When monoclinic Ge2Si7C (Cm) is calculated with DFT (r2SCAN), the V/N is 19 Å^3/atom.
We ran r²SCAN+D3(BJ) on 12H-cadmium(II) iodide (P-3m1) and found that its V/N is 36 Å^3/atom. As measured, CdI2 (P3m1) has a volume of 35.47 Å³/atom (diffraction).
When monoclinic Cs2Cu2CrTe4 (C2/m) is calculated with r²SCAN+rVV10, the V/N is 30 Å^3/atom.
When tetragonal BaInP (P4/nmm) is calculated with DFT (r2SCAN), the V/N is 33 Å^3/atom.
We ran HSE06+D3 on triclinic Al2Te2ClI (P1) and found that its V/N is 36 Å^3/atom.
When Hf2Ni2Sn (P42/mnm) is calculated with DFT (r2SCAN), the V/N is 17 Å^3/atom.
We ran DFT (r2SCAN) on orthorhombic barium zincate (BaZnO2) (Pna21) and found that its V/N is 17 Å^3/atom. When BaZnO2 (P3121) is measured, the volume is 16.84 Å³/atom (diffraction).
We ran DFT-PBEsol on orthorhombic Sc4Ni3PtPd4Zn2Cd2 (Fmm2) and found that its V/N is 15 Å^3/atom.
We ran SevenNet-0 (machine-learned potential) on trigonal Sn2BO3Br (P321) and found that its V/N is 20 Å^3/atom.
When orthorhombic ordered HfAl0.5Ga2.5 (Cmmm) is calculated with DFT-PBEsol, the V/N is 17 Å^3/atom.
We ran PET-OMat-S (machine-learned potential) on ZnSiCS (P3m1) and found that its V/N is 14 Å^3/atom.
We ran DFT (r2SCAN) on Au2SnBi (P-6m2) and found that its V/N is 24 Å^3/atom.
We ran hybrid DFT (HSE06) on BaSr3Po4 (Pm-3m) and found that its V/N is 42 Å^3/atom.
We ran rev-vdW-DF2 on triclinic Zr3S2Te3Se (P1) and found that its V/N is 27 Å^3/atom.
When triclinic Ta5MoC5 (P1) is calculated with DFT-PBEsol, the V/N is 12 Å^3/atom.
We ran DFT-PBEsol on orthorhombic Ni2Pt2Al3Si5 (Fmm2) and found that its V/N is 15 Å^3/atom.